DFT results

r²SCAN run on TiTa2NbMo4(11-20) slab (R-3m), 4.5-Å-thick slab finished: γ_surf = 2.73 J m-2
LDA run on Cs2K2NiO4 (Cm) finished: near-Fermi-level density of states (DOS, window half-width ≈ 0.4 eV) = 0.646 states/eV per atom, near-E_F spin polarization = -81.03 %, max. atomic spin moment m_s = 0.862 μB
HSE06 run on Cd2HgZn5S8 (Cm) finished: theoretical maximum gap around the Fermi energy = 2.394 eV, theoretical HOMO-LUMO energy gap ΔE_HL = 2.394 eV
MACE-MPA-0 (machine-learned potential) run on Co2Pd2Ni(110) slab (I4mm), 5.5-Å-thick slab finished: γ_surf = 1.88 J m-2
r2SCAN+D3(BJ) run on Y2H2ClI3 (P3m1) finished: lattice parameter along the a axis = 3.928 angstrom, unit-cell parameter c = 14.86 angstrom
r²SCAN run on Ba3UFeSe6 (R-3c), substitutional indium on the iron site, substitution level 1/4 (remark: not the ground state) finished: near-Fermi-level density of states (DOS, window half-width ≈ 0.4 eV) = 0.307 states/eV per atom, near-E_F spin polarization = 75.64 %, total magnetic moment per cell = 21 μB, max. atomic spin moment m_s = 3.467 μB
HSE06 run on Rh5CuAl6 (Immm) finished: theoretical band gap E_g = 0.00 eV
MACE-MPA-0 (machine-learned potential) run on VMoC (P3m1) finished: cell volume per atom = 11.7 Å3/atom
r²SCAN run on NbVF6 (Fm-3m), substitutional zirconium on the niobium site, substitution level 1/4 (remark: not the ground state) finished: near-Fermi-level density of states (DOS, window half-width ≈ 0.4 eV) = 0.476 states/eV per atom, near-E_F spin polarization = -19.99 %, total magnetic moment per cell = 8.914 μB, max. atomic spin moment m_s = 2.328 μB
GGA-PBEsol run on TiV2MoSi2 (Pm) finished: cell volume per atom = 13.7 Å3/atom
r2SCAN+rVV10 run on Sn2BiSb3Te8 (Cm), neutral tellurium vacancy (site 6 of 8), 42-site supercell, all Δμ = 0 relative to the elemental phases finished: E_f = 1.68 eV
HSE06 run on Rb2LiAs(010) slab (Cmcm), 8.2-Å-thick slab finished: ionization energy = 1.35 eV
GGA-PBEsol run on HfFe4Pd (F-43m), neutral iron vacancy, 24-site supercell, all Δμ = 0 relative to the elemental phases finished: E_f = 1.92 eV
MS0 run on Zr3C2S (P63/mmc), substitutional nitrogen on the carbon site, substitution level 1/16 (remark: doubtful: it includes the strain energy of another functional's geometry) finished: substitution energy = -1.39 eV
AM05 run on LaIrPdGa2 (P4/nmm) finished: near-Fermi-level density of states (DOS, window half-width ≈ 0.4 eV) = 0.718 states/eV per atom
HISS run on VNICl3, 2D sheet finished: E_vac − E_CBM = 4.73 eV
r²SCAN run on TaTi3C4 (Cmmm), substitutional scandium on the titanium site (site 1 of 2), substitution level 1/12 finished: substitution energy = 0.66 eV
HISS run on In4AlPAs4 (I-4m2) finished: theoretical E_g (direct) = 1.311 eV
HSE06 run on Pt2Cu (P3m1), Mn substituting for Cu (next to 3 Cu and 9 Pt), 1 in 12 finished: near-Fermi-level density of states (DOS, window half-width ≈ 0.4 eV) = 0.507 states/eV per atom, near-E_F spin polarization = 0.05 %, total magnetic moment per cell = 4.915 μB, max. atomic spin moment m_s = 4.421 μB
rVV10 run on HfPt2Se3Te3 (Cm) finished: near-Fermi-level density of states (DOS, window half-width ≈ 0.2 eV) = 0.276 states/eV per atom
GGA-PBEsol run on HgZn3SSe3(010) slab (Cm), 10.0-Å-thick slab finished: ionization energy = 5.61 eV
r2SCAN+D3(BJ)-ATM run on 6H-SiC, substitutional fluorine on the carbon site (site 1 of 3), substitution level 1/24 (remark: doubtful: the cell, or its vacuum, may be too small for this result) finished: theoretical maximum gap around the Fermi energy = 1.418 eV [expt.: undoped SiC (6H, P63mc): band gap = 3.0 eV (UV-Vis-NIR transmission)]
HSE06 run on SrY2Te4(010) slab (Cmcm), 14.2-Å-thick slab finished: mean nearest-neighbour distance = 2.995 angstrom, geometric slab thickness excluding atomic radii = 13.99 angstrom, shortest nearest-neighbor distance = 2.778 angstrom
LDA run on TiCrIrZn (F-43m) (remark: doubtful: it includes the strain energy of another functional's geometry) finished: formation enthalpy = -0.29 eV/atom
GGA-PBEsol run on PtAgO2 (P2/m), substitutional mercury on the silver site (site 2 of 2), substitution level 1/6 (remark: doubtful: it relaxed to a cell whose proportions differ from the given one's by over 8%) finished: substitution energy = 0.35 eV
LDA run on Ti3SiO (Cmcm), (110) surface, 6.0 Å film finished: near-Fermi-level density of states (DOS, window half-width ≈ 0.2 eV) = 0.941 states/eV per atom
BEEF-vdW run on Sr2PtSn6 (P-3m1) (remark: doubtful: it includes the strain energy of another functional's geometry) finished: formation enthalpy = -0.45 eV/atom
GGA-PBEsol run on Na3Tl2Br5 (C2/m), neutral sodium vacancy (5-fold site), 30-site supercell finished: theoretical maximum gap around the Fermi energy = 3.337 eV, theoretical HOMO-LUMO energy gap ΔE_HL = 0.000 eV
HSEsol run on Rh3Pt (I4/mmm) finished: near-Fermi-level density of states (DOS, window half-width ≈ 0.4 eV) = 1.007 states/eV per atom
r2SCAN+D3(BJ)-ATM+SOC run on ZrNb3N4 (P-6m2), (11-20) surface, 7.5 Å film (remark: doubtful: it includes the strain energy of another functional's geometry) finished: γ_surf = 2.94 J m-2
r²SCAN run on Cd3HgS2Te2(11-20) slab (P3m1), 8.7-Å-thick slab finished: E_vac − E_CBM = 3.98 eV
r²SCAN run on TaSn2(101) slab (I4/mcm), 4.3-Å-thick slab (remark: doubtful: the cells may differ in a second way, such as a distortion that only some of them made, so their differences needn't come from the stated change) finished: γ_surf = 0.96 J m-2